At the r2SCAN level, rhombohedral NiZrO<sub>3</sub> (No. 148) (remark: doubtful) shows a mean electron effective mass of 2.63 electron masses. At the HSE06 level, Mg2C3 (Pnnm) (at 3 GPa) shows a calculated band gap of 2.43 eV. According to GLLB-SC, orthorhombic tridymite (SiO2) (C2221) (+2.4% biaxial strain in the (010) plane) has a calculated smallest direct gap of 10.13 eV. In experiments on unstrained SiO2 (P42/mnm), the optical gap is 8.75 eV (single crystal, 290 K, optical absorption threshold). According to SOGGA, rhombohedral Hf<sub>5</sub>C<sub>4</sub>O (No. 166) (under uniaxial strain of -3% in the [11-20] direction, other dimensions fixed) has a density of states within about 0.2 eV of the Fermi level of 0.272 states/eV per atom. At the LDA level, hexagonal FeNiSi (No. 194) shows a net magnetic moment of 0.41 μB per atom. According to PBEsol, cubic SrMoF<sub>6</sub> (No. 225) has a net magnetic moment of 0.25 μB per atom. At the TM level, tetragonal ScV<sub>2</sub>In<sub>4</sub> (No. 139) (under 8 GPa pressure) shows a volume of 18.0 Å³ per atom. According to PBEsol, monoclinic Pd<sub>2</sub>NiSi<sub>4</sub> (No. 12) (under uniaxial strain of +1.6% in the [100] direction, other dimensions fixed) (remark: doubtful: it relaxed to a cell whose proportions differ from the given one's by over 8%) has a density of states within about 0.2 eV of the Fermi level of 0.338 states/eV per atom, an energy relative to the unstrained cell of 2.286 meV/atom and a uniaxial stress, positive in tension of 3.024 GPa. At the PBEsol level, tetragonal FeNi<sub>4</sub>Zn<sub>3</sub> (No. 123) shows a density of states within about 0.2 eV of the Fermi level of 0.531 states/eV per atom, a spin polarisation near the Fermi level of -27.57 % and a largest spin moment on one atom of 2.571 μB. According to r2SCAN, rhombohedral Ga<sub>2</sub>Al<sub>2</sub>N<sub>3</sub>P (No. 160) ((0001)-plane biaxial strain: +0.5%) has a volume of 12.9 Å³ per atom. According to HSE06+D3, monoclinic Al<sub>2</sub>TeS<sub>4</sub> (No. 12) has a lattice constant a of 12.53 Å, a lattice constant b of 3.708 Å, a lattice constant c of 9.141 Å, a density of 3.029 g/cm³, a mean distance to the nearest neighbour of 2.294 Å and a β of the conventional cell of 126.9 °. At the HSE06 level, Pb2CdSnS4 (R-3m) shows a volume of 24.4 Å³ per atom. According to HSE06, monoclinic B<sub>2</sub>SbAs (No. 8) has a volume of 15.7 Å³ per atom. According to PBEsol, Fe2Ni12AlGa (I4/mmm) has a formation energy of -0.23 eV per atom. According to vdW-DF-C09, trigonal W<sub>2</sub>Nb<sub>2</sub>CN (No. 156) has a density of states within about 0.2 eV of the Fermi level of 0.474 states/eV per atom. According to PBEsol+SOC, tetragonal GdAu<sub>2</sub>Si<sub>2</sub> (No. 129) has a net magnetic moment of 1.38 μB per atom.